Nd3IrO7 (P21/c): calculated and measured properties

Volume: calculated: r2SCAN meta-GGA 13.98 Å³/atom | experiment: 13.83 Å³/atom (diffraction)